Within DFT-r2SCAN, cubic Tl3TaSe4 (thallium tantalum selenide) (space group #217) (keeping the Tl3TaS4 lattice) (remark: without LO-TO splitting) is found to have a highest phonon wavenumber at q = 0 (without LO–TO splitting) of 279 cm^-1.
Mg4AuSn (space group I422) was studied in PET-OMat-S (machine-learned potential) (remark: without LO-TO splitting), where its highest phonon wavenumber at q = 0 (without LO–TO splitting) equals 245 cm^-1.
alpha-Ta2C (space group P-3m1) (+1.6% biaxial strain in the (11-20) plane, other dimensions held) was studied in DFT-r2SCAN (remark: without LO-TO splitting), where its highest phonon wavenumber at q = 0 (without LO–TO splitting) equals 641 cm^-1.
wurtzite magnesium telluride (uniaxially strained by -2% along [11-20]) was studied in DFT (LDA) (remark: without LO-TO splitting), where its highest phonon wavenumber at q = 0 (without LO–TO splitting) equals 272 cm^-1.
FeSi2 (space group Fm-3m) (+0.5% biaxial strain in the (111) plane) was studied in HSEsol (remark: without LO-TO splitting), where its highest phonon wavenumber at q = 0 (without LO–TO splitting) equals 336 cm^-1.
Within DFT-r2SCAN, PbZn3Se2STe (space group Cm) (remark: without LO-TO splitting) is found to have a highest phonon wavenumber at q = 0 (without LO–TO splitting) of 274 cm^-1.
Within DFT-PBEsol, rhombohedral CdZn6Te7 (cadmium zinc telluride) (space group #160) (remark: without LO-TO splitting) is found to have a highest phonon wavenumber at q = 0 (without LO–TO splitting) of 200 cm^-1.
monoclinic AlNbO4 (space group C2/m) was studied in DFT-r2SCAN (remark: without LO-TO splitting), where its highest phonon wavenumber at q = 0 (without LO–TO splitting) equals 935 cm^-1.
Within DFT-HSE06, tetragonal RaAuSeF (space group #129) (-1% (110) biaxial strain) (remark: without LO-TO splitting) is found to have a highest phonon wavenumber at q = 0 (without LO–TO splitting) of 245 cm^-1.
trigonal NaScS2 (sodium scandium sulfide) (space group #164) was studied in DFT-PBEsol (remark: without LO-TO splitting), where its highest phonon wavenumber at q = 0 (without LO–TO splitting) equals 356 cm^-1.
tetragonal intermetallic Zr2PdAu3 (space group #99) was studied in DFT-r2SCAN (remark: without LO-TO splitting), where its highest phonon wavenumber at q = 0 (without LO–TO splitting) equals 209 cm^-1.
As measured, unstrained WSe2 (P63/mmc) has a highest zone-centre phonon of 310 cm⁻¹ (resonant Raman scattering). 2H-tungsten(IV) selenide (uniaxially strained by -3% along [0001]) was studied in r2SCAN+D3(BJ) (remark: without LO-TO splitting), where its highest phonon wavenumber at q = 0 (without LO–TO splitting) equals 313 cm^-1.
Within PET-MAD-S 1.6 (machine-learned potential), CrB-type yttrium monosilicide (remark: without LO-TO splitting) is found to have a highest phonon wavenumber at q = 0 (without LO–TO splitting) of 335 cm^-1.
In experiments on ZrS3 (P21/m), the highest zone-centre phonon is 530 cm⁻¹ (298 K, Ag mode, Raman). Within r2SCAN+D3(BJ), monoclinic ZrS3 (zirconium trisulphide) (space group #11) (remark: without LO-TO splitting) is found to have a highest phonon wavenumber at q = 0 (without LO–TO splitting) of 540 cm^-1.
Within DFT-PBEsol, Ta3AlC (space group Cmcm) (on the lattice of Ta3GaC) (remark: without LO-TO splitting) is found to have a highest phonon wavenumber at q = 0 (without LO–TO splitting) of 738 cm^-1.
tetragonal intermetallic Ta3W2Co (space group #123) was studied in DFT-PBEsol (remark: without LO-TO splitting), where its highest phonon wavenumber at q = 0 (without LO–TO splitting) equals 216 cm^-1.
RbMgBi (space group P4/nmm) (-2.25% biaxial strain in the (110) plane, other dimensions held) was studied in DFT-HSE06 (remark: without LO-TO splitting), where its highest phonon wavenumber at q = 0 (without LO–TO splitting) equals 252 cm^-1.
Within DFT-PBEsol, cubic Cs2SrCdCl6 (cesium strontium cadmium chloride) (space group #225) (-0.8% (110) biaxial strain) (remark: without LO-TO splitting) is found to have a highest phonon wavenumber at q = 0 (without LO–TO splitting) of 286 cm^-1.
Within DFT-PBEsol, MnPd2In (space group Fm-3m) (remark: without LO-TO splitting) is found to have a highest phonon wavenumber at q = 0 (without LO–TO splitting) of 189 cm^-1.
Within SevenNet-0 (machine-learned potential), rhombohedral RbGaC2O6 (space group #148) (remark: without LO-TO splitting) is found to have a highest phonon wavenumber at q = 0 (without LO–TO splitting) of 1347 cm^-1.
Within DFT-PBEsol, tetragonal intermetallic YScAg2 (space group #123) (remark: without LO-TO splitting) is found to have a highest phonon wavenumber at q = 0 (without LO–TO splitting) of 199 cm^-1.
orthorhombic Be4MgSe4Te (space group #44) was studied in DFT-HSE06 (remark: without LO-TO splitting), where its highest phonon wavenumber at q = 0 (without LO–TO splitting) equals 573 cm^-1.
Within DFT-r2SCAN, rhombohedral CdHg4S3Te2 (space group #160) (keeping the MgHg4S3Te2 lattice) (remark: without LO-TO splitting) is found to have a highest phonon wavenumber at q = 0 (without LO–TO splitting) of 274 cm^-1.
Experimentally, unstrained CoSi (B20 cubic, P213) has a highest zone-centre phonon of 423.4 cm⁻¹ (single crystal, 40 K, inelastic neutron scattering). CsCl-type cobalt monosilicide (space group #221) (+2.25% [001]/[110] shear strain) was studied in PET-OMat-S (machine-learned potential) (remark: without LO-TO splitting), where its highest phonon wavenumber at q = 0 (without LO–TO splitting) equals 290 cm^-1.
Within MACE-MPA-0 (machine-learned potential), tetragonal intermetallic Ni3Pd (space group #139) (remark: without LO-TO splitting) is found to have a highest phonon wavenumber at q = 0 (without LO–TO splitting) of 239 cm^-1.
tetragonal intermetallic RuAuZn2 (space group #123) was studied in DFT-PBEsol (remark: without LO-TO splitting), where its highest phonon wavenumber at q = 0 (without LO–TO splitting) equals 231 cm^-1.
monoclinic ZnN6 (zinc nitride) (space group #14) (+1% (001) biaxial strain) was studied in r2SCAN+D3(BJ) (remark: without LO-TO splitting), where its highest phonon wavenumber at q = 0 (without LO–TO splitting) equals 2277 cm^-1.
Within DFT-PBEsol, tetragonal NaLiCuPS4 (space group #82) (-1.6% (001) biaxial strain) (remark: without LO-TO splitting) is found to have a highest phonon wavenumber at q = 0 (without LO–TO splitting) of 517 cm^-1.
Within PET-OMAD-S (machine-learned potential), cubic intermetallic MgZnAl (space group #216) (remark: without LO-TO splitting) is found to have a highest phonon wavenumber at q = 0 (without LO–TO splitting) of 242 cm^-1.
Within DFT-r2SCAN, trigonal ZrSiC2 (space group #156) (at 2.5 GPa) (remark: without LO-TO splitting) is found to have a highest phonon wavenumber at q = 0 (without LO–TO splitting) of 797 cm^-1.
Within DFT (LDA), monoclinic SnI2 (stannous iodide) (space group #12) (remark: without LO-TO splitting) is found to have a highest phonon wavenumber at q = 0 (without LO–TO splitting) of 134 cm^-1.
Within SevenNet-0 (machine-learned potential), full-Heusler VRu2Si (remark: not the ground state; without LO-TO splitting) is found to have a highest phonon wavenumber at q = 0 (without LO–TO splitting) of 241 cm^-1.